Calculated properties

crystal	symmetry	method	result	measured
K<sub>2</sub>Sc<sub>2</sub>SnSe<sub>6</sub>	C2/m, no. 12	r2SCAN+rVV10	mean atomic volume 28.0 Å³/atom	-
Y<sub>4</sub>MgRuZn<sub>2</sub>	R-3m, no. 166	r2SCAN meta-GGA	Mg-site V<sub>zz</sub> -0.69 ×10²¹ V/m²; Mg quadrupolar asymmetry parameter η<sub>Q</sub> 0.00; magnitude of the Mg quadrupole coupling constant 3.33 MHz; highest pure quadrupole resonance frequency of magnesium 0.998 MHz; Ru-site V<sub>zz</sub> 5.24 ×10²¹ V/m²; Ru quadrupolar asymmetry parameter η<sub>Q</sub> 0.00	-
Ba2CuZnCr2F14	C2/c	r2SCAN+U	electron effective mass along c 39 m_e	-
hexagonal ZIS	P-3m1, no. 164	r2SCAN+rVV10 shifted to the HSE06 gap	refractive index extrapolated to infinite wavelength 2.50; high-frequency dielectric constant 6.25; refractive index n (λ = 589 nm) 2.61; Δn(λ → ∞) 0.152; 589 nm birefringence 0.074; direct absorption edge (α = 1 μm⁻¹) 1.23 eV	ZnIn2S4 (R3m): refractive index = 2.5 (single crystal, at 480 nm, interference fringes at 10 micrometre wavelength); ZnIn2S4 (layered): electronic permittivity = 6 (in the basal plane, 300 K, infrared)